TaPt2Al [P4/mmm] / r2SCAN (remark: without LO-TO splitting) / top optical phonon: 311 cm-1
AuTa₃ [Fm3̄m, cubic] / PBEsol / density of states within about 0.4 eV of the Fermi level: 0.852 states/eV per atom / shear modulus (Hill average): 58.07 GPa / Young's modulus (Hill average): 159.9 GPa / highest zone-centre vibration of the computed cell: 175.3 cm⁻¹ / energy of mixing from Ta and Au in the Im-3m structure: 66.67 meV/atom / Poisson's ratio (Hill average): 0.377
Ge₂SrZn₂ [I4/mmm, tetragonal] / PBEsol / volume: 19.9 Å³/atom
BaMg₂Sb₂ [P3̄m1, trigonal], -1.6% biaxial strain in the (0001) plane / PBEsol / energy relative to the unstrained cell: 4.411 meV/atom / mean in-plane stress, positive in tension: -1.413 GPa
fluorite-type niobium dihydride, +1.2% uniaxial strain along [001] / RPBE / resistivity times mean free path, ρλ (in the basal plane): 8.312 10⁻¹⁶ Ω m² / resistivity times mean free path, ρλ (along c): 7.635 10⁻¹⁶ Ω m²
alpha-quartz beryllium fluoride / PET-OMAD-S (machine-learned potential) / shear modulus (Hill average): 22.06 GPa / Young's modulus (Hill average): 47.80 GPa / elastic constant C11: 44.35 GPa / elastic constant C12: 5.69 GPa / elastic constant C13: 4.99 GPa / elastic constant C33: 52.46 GPa
Heusler InNi₂Sc / PBEsol (remark: without LO-TO splitting) / top optical phonon: 247 cm-1
dolomite CaMgC2O6 [R-3], at 4 GPa / PBEsol / bulk modulus: 115 GPa; vs experimental value: CaMgC2O6 (dolomite, R-3): bulk modulus = 94.1 GPa (single crystal, high-pressure single-crystal X-ray diffraction)